Formula & Space group & System & Method & Remark & Formation energy [eV/atom] & observed \\
\hline
rocksalt SnTe & Fm-3m & - & PBE0 & - & -0.26 & formation enthalpy -59.4 kJ/mol \\
MnNa2Ge2Se6 & I4/mcm & - & BEEF-vdW & - & -0.61 & - \\
FeSi-type GaPd & - & - & PBE+D3 & - & -0.69 & formation enthalpy -143 kJ/mol (give or take 0.024, by high-temperature direct synthesis calorimetry) \\
cubic Hf3N4 & - & - & HSEsol & - & -1.80 & - \\
α-MoZnO4 & - & - & HSEsol & - & -1.86 & formation enthalpy -1.9687 eV/atom \\
PtLa & Cmcm & - & r2SCAN & - & -1.27 & formation enthalpy -199 kJ/mol (298 K, high temperature calorimetry) \\
Pb2KCl5 & P21/c & - & PBEsol & it relaxed far from the starting structure & -1.41 & - \\
NiLa & Cmcm & geometry: r2SCAN & RPA & - & -0.22 & formation enthalpy -49.6 kJ/mol (CrB type) \\
LiMgVO4 & Cmcm & - & r²SCAN+D3 & - & -2.76 & - \\
spinel WAg2O4 & - & - & r²SCAN+rVV10 & - & -1.40 & WAg2O4 (phase not stated): formation enthalpy -221.2 kcal/mol, or -1.37 eV/atom (298 K) \\
Ag2NbS8P2 & Pnma & - & HSEsol & - & -0.50 & - \\
SrB6 & Pm-3m & - & optB88-vdW & - & -0.50 & formation enthalpy -50.4 kcal/mol (298 K) \\
orthoferrite SmFeO3 & Pnma & - & RPBE & - & -2.23 & formation enthalpy -1355 kJ/mol, or -2.809 eV/atom (298.15 K, solid-state electrochemical cells and DSC) \\
MgNaF3 & Pnma & - & r2SCAN & - & -3.54 & formation enthalpy -1702 kJ/mol (powder, 298 K, precipitation calorimetry) \\
coulsonite (V2FeO4) & - & - & r²SCAN+U & - & -2.25 & - \\
Heusler Ni2TiGa & Fm-3m & - & PBE & - & -0.54 & formation enthalpy -170 kJ/mol (298 K, direct reaction calorimetry) \\